Calculated properties

Q: What does DFT (r2SCAN) give for intermetallic ZrNb₂Mo₃ (P4/mmm) (cell parameters taken from TiNb₂Mo₃)?
A: The bulk resistivity at room temperature is 8.7 uOhm cm.

Q: What does MACE-MPA-0 (machine-learned potential) give for the tantalum zirconium tungsten carbide Ta₂ZrWC₂ (P3m1)?
A: The C44 is 51.48 GPa, the polycrystalline Poisson's ratio ν (Hill average) is 0.336, the longitudinal acoustic velocity (polycrystalline average) is 4.924 km/s, the polycrystalline shear wave velocity is 2.448 km/s and the θD from the mean sound velocity is 339.0 K.

Q: What does LAK give for the scandium titanium oxide ScTiO (P4/nmm)?
A: The mean atomic volume is 13.7 Å^3/atom.

Q: What does DFT (PBEsol) give for Ca2PdSi (Amm2)?
A: The lowest zone-centre optic mode frequency (negative when imaginary) is 84.09 cm^-1, the electron-phonon coupling constant λ is 0.431 and the electronic mean free path at room temperature is 5.152 nm.

Task: estimate the DFT (r2SCAN) result for alpha-GeTe (R3m) (+3% uniaxial strain along [11-20], other dimensions held).
Answer: average nearest-neighbor distance 2.814 Å, shortest center-to-vertex distance in the Ge coordination polyhedron 2.814 Å and maximum first-shell bond length around germanium 3.351 Å

Task: estimate the hybrid DFT (HSE06) result for the lead tin telluride Pb₄SnTe₅ (R3̄m) (-2% isotropic strain within the (0001) plane).
Answer: calculated Eg 0.61 eV
When Pb0.8Sn0.2Te (alloy, Fm-3m) is measured, the band gap is 0.21 eV (300 K, p-type, near-surface region, from extrapolation of capacitance curve, electrolyte capacitance-voltage).

Task: estimate the DFT (LDA) result for the indium gallium nitride InGa₄N₅ (Imm2).
Answer: calculated Eg 1.00 eV
Experiment gives InGa4N5 (alloy, P63mc) a band gap of 2.66 eV (film, 45 nm, band-edge photoluminescence peak).

Q: What does rVV10 give for the indium gallium aluminum nitride In₂GaAl₂N₅ (R3m)?
A: The calculated lowest direct band-gap energy E_dir is 0.670 eV.

Q: What does r2SCAN+rVV10 give for intermetallic MgScAgNi (F4̄3m)?
A: The formation energy from the elements is -0.22 eV per atom.

Q: What does DFT (PBEsol) give for intermetallic ZrCu₂Sn (P6₃/mmc)?
A: The lowest zone-centre optic mode frequency (negative when imaginary) is 93.92 cm^-1, the phonon contribution to the basal-plane electrical resistivity at room temperature is 31.18 uOhm cm, the c-axis electron-phonon resistivity at room temperature is 31.50 uOhm cm, the electron-phonon coupling constant λ is 0.195 and the electronic mean free path at room temperature is 15.13 nm.

Task: estimate the DFT (r2SCAN) result for the tantalum vanadium molybdenum oxide TaV₂MoO₆ (R3) (under 7.5 GPa pressure) (remark: doubtful).
Answer: largest atomic spin magnetic moment 2.025 Bohr magnetons

Task: estimate the optB88-vdW result for intermetallic TiTaAgAl₅ (P4/mmm) (remark: doubtful: it includes the strain energy of another functional's geometry).
Answer: formation energy from the elements -0.17 eV per atom

Task: estimate the hybrid DFT (HSE06) result for Cu₂In₂S₃Te (C2).
Answer: calculated lowest direct band-gap energy E_dir 1.164 eV and directionally averaged hole effective mass (harmonic mean) 0.444 m_e

Q: What does DFT (r2SCAN) give for K₂AgOBr (P4/mmm)?
A: The calculated lowest direct band-gap energy E_dir is 2.830 eV.

Task: estimate the PET-OMAD-S (machine-learned potential) result for Si₃Ge₇ (R3m).
Answer: C44 38.40 GPa, polycrystalline Poisson's ratio ν (Hill average) 0.247, empirically estimated Vickers hardness 6.497 GPa, longitudinal acoustic velocity (polycrystalline average) 5.333 km/s, polycrystalline shear wave velocity 3.091 km/s and θD from the mean sound velocity 365.3 K

Q: What does vdW-DF-C09 give for CaYAgIn (F-43m)?
A: The N(E) within ~0.2 eV of EF is 0.547 states/eV per atom and the Fermi velocity averaged over the Fermi surface is 5.259 10⁵ m/s.

Task: estimate the MACE-MPA-0 (machine-learned potential) result for HfSi₂GeS₈ (Cmm2).
Answer: formation energy from the elements -0.45 eV per atom

Q: What does r2SCAN+D4 give for InSiS3 (P-31m) (-1% biaxial strain in the (0001) plane)?
A: The calculated lowest direct band-gap energy E_dir is 2.466 eV.

Q: What does HISS give for wurtzite ZnO (P63mc)?
A: The calculated Eg is 3.45 eV.
As measured, ZnO (P63mc) has a band gap of 3.3 eV (hexagonal).

Q: What does hybrid DFT (HSE06) give for B2 MgSc?
A: The calculated Eg is 0.00 eV.

Task: estimate the r2SCAN+rVV10 result for B₃N₂As (R32).
Answer: calculated lowest direct band-gap energy E_dir 1.930 eV

Task: estimate the N12 result for BaMgAg2In (I-4m2).
Answer: mean atomic volume 26.1 Å^3/atom

Task: estimate the DFT (r2SCAN) result for Ge3S2Se (Cmcm).
Answer: directionally averaged hole effective mass (harmonic mean) 0.114 m_e

Task: estimate the optPBE-vdW result for ZrScRh10 (C2/m).
Answer: calculated Eg 0.00 eV